Computed values

formula & space group & case & theory & remark & result & measured \\
\hline
Li-Rh-Pt-Bi compound LiRhPtBi & F$\bar{4}$3m & P = 9 GPa & DFT (PBE) & doubtful: the average over energy may be far from the value at the Fermi level itself, and can even change the other way & density of states within about 0.2 eV of the Fermi level 0.889 states/eV per atom & - \\
HgZn2S3 & P3m1 & +1% biaxial strain in the (0001) plane & PET-MAD-S 1.6 (machine-learned potential) & - & volume 21.9 Å³ per atom & - \\
Pt4GeSi3 & Pm & -1.2% uniaxial strain along [100] & DFT (PBEsol) & - & volume 15.2 Å³ per atom & - \\
HfNBr & - & sheet & revPBE & - & electron affinity 4.18 eV & - \\
InGa2Al3P6 & P31m & - & r2SCAN+D3(BJ) & - & elastic constant C13 41.75 GPa; elastic constant C33 185.3 GPa; elastic constant C44 39.94 GPa; Poisson's ratio (Hill average) 0.265; Vickers hardness (empirical estimate) 7.412 GPa; longitudinal speed of sound in a polycrystal 6.682 km/s & - \\
Ti$_2$ZrSnO$_8$ (titanium zirconium tin oxide) & I$\bar{4}$ & +1.2% [001] uniaxial strain & PET-OMAD-S+D3(BJ) (machine-learned potential) & - & energy relative to the unstrained cell 1.035 meV/atom; uniaxial stress, positive in tension 2.573 GPa & - \\
FeMo7 & Im-3m & - & EAM (force field) & - & bulk modulus 234 GPa & - \\
brookite TiO2 & Pbca & -0.5% biaxial strain in the (001) plane & SevenNet-0 (machine-learned potential) & - & volume 11.0 Å³ per atom & unstrained TiO2 (Pbca): volume 10.72 Å³/atom (diffraction) \\
SnO$_2$ (tin oxide) & P6$_2$22 & - & DFT (PBEsol) & doubtful: it includes the strain energy of another functional's geometry & energy relative to the rutile structure 476.1 meV/atom & - \\
cubic perovskite PbZrO$_3$ & - & - & DFT (r2SCAN) & - & volume 14.4 Å³ per atom & PbZrO3 (Pbam): volume 14.25 Å³/atom (300 K, diffraction) \\
VP$_2$O$_7$ & P2$_1$/c & (001) plane strained biaxially by -2.4%, remaining dimensions unchanged & DFT (PBEsol) & - & largest spin moment on one atom 0.800 μB; energy relative to the unstrained cell 5.970 meV/atom; mean in-plane stress, positive in tension -2.966 GPa & - \\
TiMoSeS & P3m1 & -0.75% uniaxial strain along [11-20] & DFT-LDA & - & volume 14.8 Å³ per atom & - \\
SbVSe$_4$ & P$\bar{6}$m2 & - & SCAN & - & calculated band gap 0.00 eV & - \\
β-Si3N4 & P63/m & +1.2% uniaxial strain along [1-100] & DFT (r2SCAN) & - & mean electron mass 0.50 electron masses & Si3N4 (amorphous): electron mass 0.5 m_e (film, approximate value) \\
Zr3TiS8 & Amm2 & - & SevenNet-0 (machine-learned potential) & - & volume 19.9 Å³ per atom & - \\
Fe-Co-Mn compound Fe$_2$CoMn & R3m & - & PET-OMat-S (machine-learned potential) & - & bulk modulus 122 GPa & - \\
ordered InP$_{0.4}$As$_{0.6}$ & Imm2 & (010) plane strained biaxially by +2%, remaining dimensions unchanged & GFN1-xTB (tight binding) & - & energy relative to the unstrained cell 8.507 meV/atom; mean in-plane stress, positive in tension 2.387 GPa & - \\
PbTiO$_3$ (lead titanium oxide) & Pm$\bar{3}$m & constrained to the PbHfO$_3$ lattice & GW (G₀W₀@PBEsol) & - & calculated smallest direct gap 2.812 eV & - \\
CuNbO$_3$ (copper niobium oxide) & R$\bar{3}$c & - & DFT (PBE) & - & energy of formation -1.92 eV per atom & - \\
ordered In$_{0.5}$GaAl$_{0.5}$O$_3$ & R3 & (0001) biaxial strain, ε = -1% & PBE0@PBE & - & calculated band gap 4.87 eV & - \\
HfGeSi$_4$N$_8$ & I$\bar{4}$ & +1.5% [001] uniaxial strain, lateral dimensions fixed & DFT (PBEsol) & - & calculated band gap 2.43 eV & - \\
ordered Ba$_{0.5}$Ca$_{0.5}$ZrO$_3$ & Imm2 & -0.75% [100] uniaxial strain & DFT (PBE) & - & longest distance from O to its first shell of neighbours 2.148 Å; mean transverse strain 0.200 % & - \\
Hg2PCl & P3m1 & - & DFT-LDA & doubtful & mean Fermi velocity 4.456 10⁵ m/s & - \\
CrAsBr & P-6m2 & on the lattice of MoAsBr & rSCAN & - & density of states within about 0.2 eV of the Fermi level 0.528 states/eV per atom; spin polarisation near the Fermi level 30.07 %; largest spin moment on one atom 3.624 μB & - \\
Cs$_5$SeCl$_3$ & P$\bar{6}$2m & - & DFT-LDA & - & mean electron mass 0.48 electron masses & - \\
Cu-Al compound CuAl & Pm$\bar{3}$m & constrained to the CuIn lattice & DFT (PBE) & - & mean distance to the nearest neighbour 2.844 Å; mean distance from the Al site to its 8 nearest neighbours 2.844 Å & - \\
CrMo$_7$N$_8$ (chromium molybdenum nitride) & P3m1 & - & MACE-MPA-0 (machine-learned potential) & doubtful; without LO-TO splitting & top optical phonon 670 cm⁻¹ & - \\
SrPSe$_3$ & P2$_1$/c & (001) plane strained biaxially by +1.5%, remaining dimensions unchanged & PET-MAD-S 1.6 (machine-learned potential) & - & energy relative to the unstrained cell 2.355 meV/atom; mean in-plane stress, positive in tension 0.878 GPa & - \\
W3TaGeSi7 & Cm & - & PET-OMat-S (machine-learned potential) & without LO-TO splitting & top optical phonon 413 cm⁻¹ & - \\
ZrHf2S4Se2 & P3m1 & +0.5% biaxial strain in the (0001) plane & PBE0 & - & calculated band gap 1.89 eV & - \\
hexagonal GaP & - & - & DFT (r2SCAN) & - & static permittivity 11.1 & GaP (zincblende, F-43m): static permittivity 11.1 (300 K) \\
C15 Au$_2$Pb & - & - & DFT (r2SCAN) & doubtful: differences from other cells or methods may come from unequal k-meshes, smearings or other settings & bulk modulus 95 GPa & - \\